Simulation summary

Within r2SCAN+U, manganese trichloride (space group C2/m, No. 12) is found to have a ΔEf of -1.25 eV atom⁻¹. Within r²SCAN, CeHfF7 (space group P21) is found to have a volumetric mass density of 4.91 g/cm^3, a signed distance to the hull of all other phases (positive above) of 23 meV per atom and a cohesive energy of 6.04 eV atom⁻¹. Within r²SCAN, K₂CrIr₃P₄ (space group C222, No. 21) is found to have a maximum local moment m_max of 2.09 Bohr magnetons, a saturation magnetic polarisation Js of 0.00 T, a modulus of the electron spin polarization P(EF) of 0.0 % and an E(lowest non-FM order) − E(FM) of -12 meV per magnetic atom. Within r2SCANh, Ba₂CaPoO₆ (space group C2/m, No. 12) is found to have a mean atomic volume of 15.7 A^3/atom. MgBeSiC₂ (space group P3m1, No. 156) was studied in r²SCAN, where its ΔEf equals -0.15 eV atom⁻¹. Within HSE06, CsLiPt (space group P6₃/mmc, No. 194) is found to have a computed min. direct gap of 1.23 eV. YbNi2P2 (space group I4/mmm) was studied in r²SCAN, where its mean atomic volume equals 13.7 A^3/atom. ScSiSe₃ (space group P-31m, No. 162) was studied in HSE06, where its computed min. direct gap equals 1.93 eV. Within r²SCAN, Li₅Ru₆Rh₄Si₅ (space group I4/mmm, No. 139) is found to have a net spin moment of 0.00 μ_B/atom. Within r²SCAN, β-silver tetraiodomercurate(II) is found to have a mean atomic volume of 38.2 A^3/atom. Experimentally, it has a volume of 36.01 Å³/atom (diffraction). Within HSE06, PbHSBr (space group C2/m, No. 12) is found to have a computed min. direct gap of 3.09 eV. CuMnO₃ (space group Imm2, No. 44) was studied in r²SCAN, where its ΔEf equals -1.43 eV atom⁻¹. CsAs (space group P2₁/c, No. 14) was studied in r2SCAN+rVV10, where its mean atomic volume equals 37.3 A^3/atom. Measurements on CsAs (P-62m) find a volume of 37.44 Å³/atom (diffraction). Within PET-MAD, by classical dynamics at 300 K, Na₃Cu₈Se₈ (space group P4/mmm, No. 123) (temperature: 800) is found to have a linear thermal expansivity at 300 K by molecular dynamics using a universal machine-learned force field of 28.9 ×10⁻⁶ K⁻¹. RbCoMn2O4 (space group I-4) was studied in r²SCAN, where its computed band gap equals 0.10 eV. CrAsO4 (space group P21/c) was studied in r2SCAN+U, where its volumetric mass density equals 5.54 g/cm^3.